[MACE-MPA-0 (machine-learned potential)] zinc-blende Sn0.5Ge0.5, at 2 GPa (remark: without LO-TO splitting): top zone-centre optical mode = 209 cm^-1
[vdW-DF-cx] tetragonal MnIr6Ni5 intermetallic (P4/mmm) (remark: doubtful: it includes the strain energy of another functional's geometry): heat of formation = 0.01 eV/atom
[DFT (PBE)] HgIn2Se4 (I-4): me* = 0.09 m0
[PET-OMat-S+D3(BJ) (machine-learned potential)] trigonal BiS2Sb (P3m1): mean atomic volume = 26.0 Å³/atom
[PET-OMat-S (machine-learned potential)] orthorhombic WMoRu2Co4 intermetallic (Amm2), +3% biaxial strain in the (001) plane: mean atomic volume = 13.0 Å³/atom
[rev-vdW-DF2] orthorhombic As2B3GaN2 (Pmm2): mean atomic volume = 14.0 Å³/atom
[PW91] orthorhombic PdNi3 intermetallic (Cmmm), -1% uniaxial strain along [001]: DOS near EF (about ±0.2 eV) = 1.649 states/eV per atom, near-EF spin polarization = -79.57 %, maximum site-projected spin moment = 0.771 μ_B
[PET-OMat-S (machine-learned potential)] hexagonal zinc sulfide ZnS (P63mc), -2% biaxial strain in the (0001) plane: mean atomic volume = 19.6 Å³/atom; vs lab value: unstrained ZnS (16-layer polytype, P63mc): volume = 19.78 Å³/atom (diffraction)
[DFT (PBE)] tetragonal Ba3OP2Zn (P4/mmm): heat of formation = -1.27 eV/atom
[DFT (PBEsol)] B2 ClTl: compression modulus = 30 GPa; vs lab value: bulk modulus = 23.6 GPa
[r2SCAN meta-GGA] tetragonal barium vanadium tantalum oxide Ba2VTaO6 (P4/mmm): DOS near EF (about ±0.2 eV) = 0.239 states/eV per atom, near-EF spin polarization = 87.91 %, maximum site-projected spin moment = 1.429 μ_B
[PET-OMat-S (machine-learned potential)] tetragonal Sc3Ta3Cd2 intermetallic (P-4m2): compression modulus = 94 GPa
[DFT (PBE)] tetragonal Ca2LaNaO12Ti4 (P-42m), +1.6% biaxial strain in the (100) plane, other dimensions held: me* = 0.72 m0
[PBE0] tetragonal lead titanium tin oxide Pb2TiSnO6 (P4/mmm): calculated band gap = 3.77 eV
[DFT (PBE)] monoclinic cadmium tin oxide CdSnO3 (C2/m), -3% biaxial strain in the (010) plane: energy relative to the unstrained structure = 16.13 meV/atom, direction-averaged in-plane stress σip (positive for tension) = -5.697 GPa
[DFT (PBE)] trigonal niobium vanadium nitride NbVN2 (P3m1), +1% uniaxial strain along [1-100]: mean ε_trans = -0.377 %
[r2SCAN meta-GGA] rhombohedral silver cobalt oxide AgCoO2 (R-3m), +4.5% shear strain between [0001] and [11-20] (remark: without LO-TO splitting): top zone-centre optical mode = 663 cm^-1
[rVV10] C (R-3m), started as R-3m (form 2): mean atomic volume = 9.1 Å³/atom; vs lab value: C (Fd-3m): volume = 5.67 Å³/atom (diffraction)
[GFN1-xTB (tight binding)] h-BN (P63/mmc), +2.4% uniaxial strain along [1-100]: mean atomic volume = 9.3 Å³/atom; vs lab value: unstrained BN (P63/mmc): volume = 9.04 Å³/atom (diffraction)
[DFT (PBE)] tetragonal O3PbTi, -1.6% biaxial strain in the (001) plane (remark: doubtful: it relaxed to a cell whose proportions differ from the given one's by over 8%): wavenumber of the lowest-lying optical phonon at the Brillouin zone centre (negative if imaginary) = 96.96 cm^-1
[r2SCAN meta-GGA] 4H-CSi (P63mc), +2.4% biaxial strain in the (0001) plane: mean atomic volume = 10.8 Å³/atom; vs lab value: unstrained CSi (R3m): volume = 10.35 Å³/atom (diffraction)
[PBE+D3(BJ)] hexagonal GeN2Zn (P-6m2), at 0.5 GPa: DOS near EF (about ±0.2 eV) = 0.396 states/eV per atom
[rev-vdW-DF2] zinc-blende SeZn: calculated Eg (direct) = 1.182 eV; vs lab value: band gap = 2.58 eV (298 K, direct)
[B3LYP] 2H-GaSb: calculated Eg (direct) = 0.948 eV; vs lab value: GaSb (P63mc): band gap = 0.84 eV (nanostructure, monochromated valence EELS onset)
[optB88-vdW] rhombohedral magnesium tin oxide MgSnO3 (R3m), -1% biaxial strain in the (0001) plane: mean atomic volume = 13.7 Å³/atom
[PBE+U] LiMnCO4 (Pnma): a-axis lattice constant = 9.488 angstrom, b = 3.711 angstrom, c = 9.483 angstrom
[PET-OMat-S (machine-learned potential)] orthorhombic O4SiTi (Cmmm), -2.25% biaxial strain in the (010) plane: wavenumber of the lowest-lying optical phonon at the Brillouin zone centre (negative if imaginary) = 136.9 cm^-1
[r2SCAN meta-GGA] SiGe (C2/m): mean atomic volume = 21.3 Å³/atom
[r2SCAN meta-GGA] orthorhombic barium lead titanium oxide BaPbTi2O6 (Imm2), -0.5% biaxial strain in the (001) plane: calculated band gap = 2.65 eV
[r²SCAN+rVV10] monoclinic H2Li2OS (Pm): me* = 0.75 m0
[DFT-LDA] CoIrNi2Si4 (Pm): calculated band gap = 0.00 eV
[PBE+D3(BJ)] cubic CdSe (F-43m): ν_VRH = 0.373, longitudinal sound speed in the polycrystalline material = 3.551 km s⁻¹, polycrystalline shear wave velocity = 1.596 km s⁻¹, θD from elastic constants = 174.8 K; vs lab value: CdSe (P63mc): Poisson's ratio = 0.37, longitudinal speed of sound = 3.63 km/s, transverse speed of sound = 1.54 km/s (single crystal, 300 K, piezoelectrically active shear mode), Debye temperature = 181 K